rhombohedral Hf1 In2 Mn1 O6 (R3) was studied in DFT-r2SCAN, where its highest spin magnetic moment among all atomic sites equals 4.534 μ_B.
Within DFT-r2SCAN, Ge substituting for Sn in BeSnPAs (I212121) (1 in 8) is found to have a substitution energy of 0.11 eV.
Within vdW-DF-C09, a (110)-oriented surface of monoclinic La4 Pd2 Sn5 (C2/m) (4.3 Å thick film) is found to have a mean density of states in a window of roughly ±0.2 eV centred on E_F of 0.897 states/eV per atom.
Within DFT-r2SCAN, a gallium-on-tungsten substitution in monoclinic As2 W1 (C2/m) (1 in every 12 substituted) is found to have a substitution energy of 1.43 eV.
Within DFT-PBEsol, a (100)-oriented surface of orthorhombic B2 Ir1 (Pmmn) (6.3 Å thick film) is found to have a mean density of states in a window of roughly ±0.2 eV centred on E_F of 0.239 states/eV per atom.
A fluorine-on-oxygen substitution (site 1 of 2) in rhombohedral Ba3 Mo1 O6 (R-3) (1 in every 24 substituted) was studied in DFT-PBEsol (remark: doubtful), where its total magnetization of the cell equals 0.484 μ_B and its highest spin magnetic moment among all atomic sites equals 0.092 μ_B.
An atomically thin sheet of monoclinic I3 Nb1 Te1 (P2/c) (1L) was studied in DFT (LDA), where its IP equals 5.25 eV.
Within DFT-r2SCAN, a carbon-on-nitrogen substitution (next to 3 Nb, 1 Ta and 2 Zr) in orthorhombic N8 Nb3 Ta1 Zr4 (Amm2) (1 in every 16 substituted) is found to have an a of 5.516 angstrom, a length of lattice vector b of 6.161 angstrom, a cell parameter along the c axis of 10.70 angstrom, a ⟨d_NN⟩ (dopant site, 6-fold coordination) of 2.239 angstrom and a relative change in volume per atom of 0.380 %.
Within evGW0@r²SCAN, In4P3As (Pmm2) is found to have a computed max. energy gap near E_F of 0.841 eV and a computed HOMO-LUMO gap of 0.841 eV.
A (110)-oriented surface of tetragonal In1 Nb2 Ru3 (P4/mmm) (4.5 Å thick film) was studied in DFT-PBEsol, where its mean density of states in a window of roughly ±0.2 eV centred on E_F equals 0.861 states/eV per atom.
Within DFT-r2SCAN, a chromium-on-titanium substitution in β-Al₂TiO₅ (Cmcm) (1 in every 6 substituted) is found to have a total magnetization of the cell of 2 μ_B and a highest spin magnetic moment among all atomic sites of 1.708 μ_B.
trigonal Pt1 Se1 Te1 (P3m1) was studied in DFT-PBEsol, where its mean density of states in a window of roughly ±0.2 eV centred on E_F equals 0.344 states/eV per atom and its Fermi-surface average of v_F equals 5.346 10⁵ m/s.
Ni substituting for Zr in Zr3O (P6322) (1 in 18) was studied in r²SCAN+rVV10 (remark: doubtful: it includes the strain energy of another functional's geometry), where its substitution energy equals 1.59 eV.
The (100) surface of ZrVSe4 (P21) (11.1 Å film) was studied in PBEsol+DMFT, where its instantaneous d-shell moment (maximum over sites) equals 2.012 μ_B.
Within DFT-HSE06, a (10-10)-oriented surface of hexagonal Pt1 Sc1 Y1 (P-62m) (18.3 Å thick film) is found to have a mean density of states in a window of roughly ±0.2 eV centred on E_F of 0.782 states/eV per atom.
Within DFT-HSE06, trigonal Ac1 Bi2 Li3 (P-3m1) is found to have a ΔH_f of -0.88 eV atom⁻¹.
Within BEEF-vdW, a (010)-oriented surface of monoclinic Al4 Co1 Cu5 (C2/m) (7.9 Å thick film) is found to have a magnetic moment per atom of 0.08 μB per atom.
Within WC, hexagonal Bi1 Sb1 Zn1 Zr6 (P-6) is found to have a mean density of states in a window of roughly ±0.4 eV centred on E_F of 0.764 states/eV per atom.
A (11-20)-oriented surface of trigonal Ag1 In3 La2 (P3m1) (7.3 Å thick film) was studied in DFT (LDA) (remark: doubtful: it includes the strain energy of another functional's geometry), where its surface formation energy equals 1.14 J m-2.
An yttrium-on-indium substitution in cubic Ge2 In2 O7 (Fd-3m) (1 in every 8 substituted) was studied in mBEEF (remark: doubtful: it includes the strain energy of another functional's geometry), where its substitution energy equals -5.85 eV.
Within DFT-r2SCAN, a germanium-on-gallium substitution in hexagonal Ag3 Au3 Ga1 (P6₃/m) (1 in every 4 substituted) is found to have an a of 7.646 angstrom, a cell parameter along the c axis of 4.769 angstrom, a ⟨d_NN⟩ (dopant site, 12-fold coordination) of 2.892 angstrom and a relative change in volume per atom of 0.435 %.
Within DFT (LDA), a (110)-oriented surface of L21 TaCo₂Ga (8.3 Å thick film) (remark: doubtful) is found to have a magnetic moment per atom of 0.00 μB per atom.
Within DFT-PBEsol, the (100) surface of Y5SiSe4 (I4/m) (4.5 Å film) is found to have a surface formation energy of 1.04 J m-2.
A (100)-oriented surface of orthorhombic LuFeO₃ (Pnma) (8.3 Å thick film) was studied in DFT-PBEsol (remark: doubtful), where its E_vac − E_F equals 4.48 eV. In the lab, LuFeO3 (hexagonal, P63cm) shows a work function of 4.6 eV (film, (001) face, UPS).
A neutral aluminum vacancy defect (next to 12 Al) in monoclinic Al6 Ti1 (C2/m) (Ti-rich case, periodic cell with 56 atoms) was studied in PET-OMAD-S (machine-learned potential), where its formation energy equals 0.62 eV.
Within DFT-r2SCAN, orthorhombic Ge2 Mg1 O5 (Pbam) is found to have a harmonic mean of the directional hole effective masses of 2.583 m0.
The (001) surface of La3Ni3Ge2 (Cmcm) (7.9 Å film) was studied in DFT-PBEsol, where its mean density of states in a window of roughly ±0.2 eV centred on E_F equals 0.974 states/eV per atom.
A cadmium-on-silicon substitution in cubic N2 Si1 (Pa-3) (doped with 12.5% cadmium) was studied in DFT-PBEsol, where its a equals 4.533 angstrom, its ⟨d_NN⟩ (dopant site, 6-fold coordination) equals 2.123 angstrom and its relative change in volume per atom equals 6.342 %.
Within DFT-r2SCAN, a (101)-oriented surface of tetragonal Hf5 Mo1 Ru4 (P4/mmm) (12.6 Å thick film) is found to have an E_vac − E_F of 3.70 eV.
orthorhombic Nb1 O8 Sc2 V1 (Amm2) was studied in DFT-HSE06, where its energy at which optical absorption first reaches 10 per micrometre equals 5.473 eV, its reflectance (589 nm) equals 10.66 %, its index of refraction at 589 nm equals 1.970, its k (589 nm) equals 0.000, its index of refraction at 193 nm equals 2.342 and its k (193 nm) equals 0.647.
Within DFT-HSE06, a (010) slab of Ag2 F4 Pd1 (around 9 Å in thickness, indices relative to the ordered structure's axes) is found to have a computed minimum direct band gap of 3.338 eV.
L11 PtCu (R-3m) was studied in MGGAC, where its mean density of states in a window of roughly ±0.4 eV centred on E_F equals 0.472 states/eV per atom.